When Si5C4Ge (Cm) is calculated with PET-OMAD-S (machine-learned potential), the bulk modulus is 173 GPa.
When CaSc2Ni3 (P4/mmm) is calculated with DFT (PBEsol), the calculated band gap is 0.00 eV.
When tetraindium tritelluride (R-3m) is calculated with HSEsol, the calculated band gap is 0.00 eV. Experimentally, In4Te3 (In4Se3 type, orthorhombic, Pnnm) has a band gap of 0.48 eV (direct).
When 4H-germanium (-2.4% uniaxial strain along [11-20]) is calculated with HSE06 hybrid DFT, the lattice constant a is 4.006 Å, the lattice constant c is 13.20 Å, the density is 5.343 g/cm³, the mean distance to the nearest neighbour is 2.437 Å, the shortest distance from Ge to its first shell of neighbours is 2.437 Å and the longest distance from Ge to its first shell of neighbours is 2.474 Å. Measurements on unstrained Ge (4-layer polytype, P63/mmc) find a = 3.99, c = 13.107 Å (powder X-ray diffraction refinement). Measurements on unstrained Ge (Fd-3m) find a density of 5.33 g/cm³ (300 K, intrinsic).